Calculated properties

According to r2SCAN, Ba2Mn2S5 (#123) has a net moment of 0.00 μB per atom. At the r2SCAN level, Fe2CoAl4 (I4/mmm) shows a net moment of 0.31 μB per atom. According to r2SCAN, CoBe3 (I4/mmm) has a net moment of 0.25 μB per atom. According to r2SCAN, Co4Ir (#87) has a net moment of 1.73 μB per atom. When UTeS (Pnma) is measured, the saturation moment per atom is 0.54 μB (5 K, magnetisation). At the r2SCAN level, UTeS (Pnma) shows a net moment of 0.00 μB per atom. According to r2SCAN, Sc2MnCo3 (#194) has a net moment of 1.06 μB per atom. At the r2SCAN level, FeOTe (#65) shows a net moment of 0.00 μB per atom. At the r2SCAN level, Y3CoAg2 (#65) shows a net moment of 0.00 μB per atom. According to r2SCAN, Sc6CoRh5 (#65) has a net moment of 0.04 μB per atom. According to r2SCAN+U+rVV10, Cs3RbV2Br9 (C2/m) has a net moment of 0.00 μB per atom. According to r2SCAN+rVV10, CsK2Np3S8 (#7) has a net moment of 0.57 μB per atom. According to r2SCAN+rVV10, Tl2ReCl5F (I4mm) has a net moment of 0.00 μB per atom. According to r2SCAN, Sc2Cr4Cu3C3 (#15) has a net moment of 0.00 μB per atom. According to r2SCAN, Sr7Ir4O19 (P-1) has a net moment of 0.00 μB per atom. At the r2SCAN+rVV10 level, CeTe2Br2 (#12) shows a net moment of 0.00 μB per atom. At the r2SCAN level, Rb2Al(IO3)6 (#148) shows a net moment of 0.03 μB per atom.